Compound, Space group, System, lab value, Method, Remark, Result
ZrVC₂, R3̄m, -, -, DFT (r2SCAN), doubtful: it includes the strain energy of another functional's geometry, formation energy -0.71 eV per atom
LaBaAlTiO₆, F4̄3m, cell parameters taken from LaPbAlTiO₆, -, DFT (r2SCAN), -, mean distance to the nearest neighbour 2.076 Å; mean distance from the Ba site to its 12 nearest neighbours 2.730 Å
Co₃NiSi₄, R3, cell parameters taken from Co₃PtSi₄, -, DFT-PBE, -, density of states within about 0.2 eV of the Fermi level 0.422 states/eV per atom
MgZrRuIn, P4mm, uniaxial [110] strain of +3%, -, WC, -, density of states within about 0.2 eV of the Fermi level 0.473 states/eV per atom; mean Fermi velocity 4.362 10⁵ m/s
NbW₃S₈, -, "2D form, uniaxial ε = +1.2% along the shortest lattice translation", -, DFT-PBE, -, work function 5.76 eV
anatase TiO2, I41/amd, -2% biaxial strain in the (110) plane, -, Buckingham (force field), -, "energy relative to the unstrained cell 5.909 meV/atom; mean in-plane stress, positive in tension -4.245 GPa"
Sr₂ZrTiO₆, I4/m, -, -, DFT-PBEsol, without LO-TO splitting, highest zone-center phonon 807 cm⁻¹
Y₂Si₂O₇, P2₁/m, "uniaxially strained by +2% along [100], zero transverse strain", -, revPBE, -, electron effective mass 0.49 electron masses
wurtzite MgTe, P6₃mc, -1.2% equibiaxial strain in (0001), "unstrained MgTe (β, wurtzite, P63mc): band gap 3.49 eV (direct)", GW (G0W0@PBEsol), -, theoretical smallest direct gap 3.708 eV
Sr₂SbCl, P4/mmm, -, -, DFT-PBEsol, -, volume 33.5 Å³ per atom
Zn₄SSe₂Te, P3m1, -, -, PET-MAD-S 1.6 (machine-learned potential), -, volume 23.4 Å³ per atom
Ni₂CuAl₃, Pm, -0.75% equibiaxial strain in (100), -, DFT-PBEsol, -, "density of states within about 0.2 eV of the Fermi level 0.431 states/eV per atom; energy relative to the unstrained cell 0.860 meV/atom; mean in-plane stress, positive in tension -1.259 GPa"
HgZnS₂, P6₃mc, cell parameters taken from HgZnSe₂, -, hybrid DFT (HSE06), -, theoretical band gap 0.84 eV
Ni, Fm3̄m, -, volume 10.94 Å³/atom (diffraction), DFT-PBE, -, volume 10.9 Å³ per atom
NbCr2C3, P-62m, at 10 GPa, -, PET-OMat-S (machine-learned potential), -, volume 9.1 Å³ per atom
Cd₃SSe₂, Imm2, -, -, DFT-PBEsol, -, electron effective mass 0.07 electron masses